Within PBEsol, LuSeO3F (space group P2_1/m) is found to have a theoretical minimum direct band gap of 3.904 eV.

Within HSE06, the (010) surface of Ba2CaF6 (space group Immm) (8.9 Å film) is found to have a theoretical minimum direct band gap of 4.931 eV.

a (110)-oriented Fr2Se surface (space group Fm-3m) (11.9 Å film) was studied in HSEsol, where its theoretical minimum direct band gap equals 1.927 eV.

The (100) surface of Cs4PtO4 (space group I4/m) (8.5 Å film) was studied in PBEsol (remark: doubtful: the gap is so narrow that the bands may be crossed or inverted), where its theoretical minimum direct band gap equals 0.029 eV.

A sheet of SnGeSb4Te8 (space group C2/m) (1 layer) was studied in LDA, where its theoretical minimum direct band gap equals 0.778 eV.

Within r2SCAN, the (10-10) surface of AgAlSe2 (space group R-3m) (6.4 Å film) is found to have a theoretical minimum direct band gap of 0.262 eV. When bulk AgAlSe2 (I-42d) is measured, the band gap is 2.55 eV.

Within HSE06, TlCdBr3 (space group Pnma) is found to have a theoretical minimum direct band gap of 3.650 eV.

ordered Mg0.5Hg0.5S (space group Pmc2_1) was studied in r2SCAN, where its theoretical minimum direct band gap equals 1.627 eV.